DFT results

GaAl2P3 (P3m1), (11-22)-oriented surface; DFT-r2SCAN; γ_surf: 1.20 J m-2
RuTaO4 (C2/m); DFT-r2SCAN (remark: the magnetic order is undecided); net spin moment: 0.00 μB per atom
Ti3AlO (Cmcm), (010)-oriented surface; DFT-r2SCAN; work function φ: 3.59 eV
Pb2Cu(PO4)2 (P-1), temperature: 300; r2SCAN+U; 4-phonon to total scattering rate ratio τ_4ph⁻¹/τ_tot⁻¹ for heat-carrying modes (phonon BTE, r2SCAN+U, 300 K): 26.1 %; thermal-conductivity-weighted median phonon mean free path Λ_50 at 300 K (Boltzmann transport, r2SCAN with Hubbard U): 5.8 nm
Mn2Ir (Cmcm); DFT-r2SCAN; shear modulus G: 101 GPa; E: 250 GPa
lanthanum tritelluride (Cmcm); rev-vdW-DF2; net spin moment: 0.00 μB per atom
zinc aluminum telluride (I-4), carriers: holes; a thermal average over PBEsol's bands (fitted to HSE06's, with spin-orbit coupling); m*_h,cond (HSE06 bands): 0.683 mₑ
B2 cesium bromide; the RPA on the bulk modulus (on r2SCAN's orbitals); B_RPA: 17 GPa [experiment: bulk modulus = 15.8 GPa (295 K, average of room-temperature measurements in Landolt-Börnstein)]
Ag2HgGeS4 (Pc); DFT-r2SCAN; incompressibility: 57 GPa
SiTeS (Pbam); DFT-HSE06; net spin moment: 0.00 μB per atom
RbCuTe3 (P-1); DFT-HSE06; heat of formation: -0.44 eV per atom
Tb5BiTe5 (C2/m); r2SCAN+rVV10; density ρ: 7.79 g cm⁻³; energy relative to the most stable decomposition products: 6 meV per atom; density of states at the Fermi level: 0.32 per eV per atom
Ni2InO4 (Fd-3m), (311)-oriented surface; DFT-r2SCAN; work function φ: 4.98 eV
Na3GaS3 (P21/c), (110) surface; DFT-r2SCAN; γ_surf: 0.34 J m-2
Sr2La2O5 (Cmcm); DFT-r2SCAN; r2SCAN high-frequency relative permittivity: 3.87
ZnInGaO4 (P21/m); DFT-HSE06; calculated minimum direct energy gap: 3.21 eV; density ρ: 6.34 g cm⁻³; energy relative to the most stable decomposition products: 16 meV per atom [experiment: ZnInGaO4 (R-3m): band gap = 3.27 eV (powder, optical gap), density = 6.1 g/cm³ (single crystal, epitaxial film, X-ray reflectivity)]
Mg4Te3Se (Pmm2); r2SCAN+rVV10; cell volume per atom: 31.4 A^3/atom
HgIn2O4 (Fd-3m), wavelength: 610, thickness: 2000, diameter: 50, bias: 3, gap: HSE06, bands: semilocal, hole mobility: 20; a photodiode's simulation (drift-diffusion from r2SCAN and HSE06, with an input set by hand) (remark: with an input set by hand); PD bandwidth: 9.06 GHz; QE (λ = 610 nm): 100 %; bandwidth × quantum efficiency: 9.06 GHz; photocurrent density at saturation: 613.8 A/cm²
CaPtIn2 (Cmcm); DFT-r2SCAN; heat of formation: -0.83 eV per atom
Sr3YIr8 (P-4m2); r2SCAN, for the best-conducting or the mean polarisation (remark: above a zero of ε1 at 0.52 eV that is too damped to count); lowest plasmon energy for the electric field along the most conductive direction or averaged over directions: 21.98 eV
Mg5Se4S (I-4m2); HSEsol (remark: without LO-TO splitting); highest phonon wavenumber at q = 0 (without LO–TO splitting): 369 cm^-1
Cd2SnO4 (Pbam), carriers: electrons; PBEsol, with the gap widened to HSE06's; high-frequency dielectric constant with the band gap corrected to the HSE06 value: 4.6; total (electronic + ionic) dielectric constant with the gap shifted to that of HSE06: 14.3
zirconia (Pca2_1); PBE0; optical permittivity ε_opt: 4.66; lowest optical phonon frequency ω_opt(Γ): 124 cm^-1; top of the phonon spectrum at Γ with the LO–TO correction applied: 805 cm^-1 [experiment: ZrO2 (phase not stated): electronic permittivity = 4.8 (from refractive index squared)]
Fe3Co4Al (Im-3m), (100)-oriented surface; DFT-r2SCAN; γ_surf: 2.94 J m-2